According to DFT (PBEsol), Nb2O5 (Cmmm) has a volume of 13.7 A^3/atom. As measured, Nb2O5 (C2/c) has a volume of 11.91 Å³/atom (diffraction).

According to SevenNet-l3i5 (machine-learned potential), InAgO (Cmme) (remark: doubtful: it relaxed to a cell whose proportions differ from the given one's by over 8%) has a bulk elastic modulus of 48 GPa.

At the HSE06 hybrid DFT level, Cs₆OCl₄ (R-3c) shows a calculated energy band gap of 3.08 eV.

According to MACE-MPA-0 (machine-learned potential), Sr2NbSnO6 (P4/m) has a bulk elastic modulus of 125 GPa.

At the DFT (PBEsol) level, Zn₂Al₂O₅ (P6₃/mmc) shows a calculated density of 4.779 g cm⁻³, an average nearest-neighbor distance of 1.915 angstrom, a unit cell dimension a of 3.086 angstrom, a lattice parameter c of 22.30 angstrom and an Al-site bond distance averaged over the first neighbor shell of 1.929 angstrom.

According to AM05, PtCuAl (P3m1) (at 9 GPa) has a calculated energy band gap of 0.00 eV.

According to MACE-MPA-0 (machine-learned potential), SrPbZr₂O₆ (Pmm2) has a volume of 15.1 A^3/atom.

At the PBE0@PBE level, In₂GaAlO₆ (Cm) shows a calculated Eg^dir of 3.908 eV.

At the DFT (PBE) level, β-Si₃N₄ (-0.5% uniaxial deformation along [0001]) shows a ⟨ε⊥⟩ of 0.090 %.

According to DFT (PBEsol), Pb₃Zr₂TiO₉ (Pm) ((001) plane strained biaxially by -1%) has an energy relative to the unstrained structure of 1.187 meV per atom and an average in-plane stress (tensile positive) of -1.246 GPa.

At the GW (G₀W₀@LDA) level, InAlPSb (Pmm2) (ε = -3% along [001], all other strain components zero) shows a calculated Eg^dir of 0.682 eV.

According to WC, CoNiCuAl₃ (Pm) ((010) plane strained biaxially by -2.25%) has a calculated energy band gap of 0.00 eV.

At the DFT (PBEsol) level, klockmannite CuSe (P6₃/mmc) (under 6 GPa pressure) shows a density of electronic states g(E) within roughly 0.4 eV on either side of the Fermi level of 0.301 states/eV per atom.

At the DFT (PBEsol) level, Hf₂TiNb₂N₅ (Immm) ((010) plane strained biaxially by +2.25%) shows a unit cell dimension a of 3.179 angstrom, a lattice constant b of 4.361 angstrom, a lattice parameter c of 15.88 angstrom, a calculated density of 9.967 g cm⁻³, an average nearest-neighbor distance of 2.182 angstrom and a shortest Ti nearest-neighbour distance of 2.180 angstrom.

At the SevenNet-l3i5 (machine-learned potential) level, Bi₂Os₂O₇ (Fd-3m) ((001) plane strained biaxially by +0.75%) shows an energy relative to the unstrained structure of 1.036 meV per atom and an average in-plane stress (tensile positive) of 1.710 GPa.

At the PBE+U level, Cd2MnFeF10 (P21/c) shows a magnetization M of 0.00 Bohr magnetons per atom.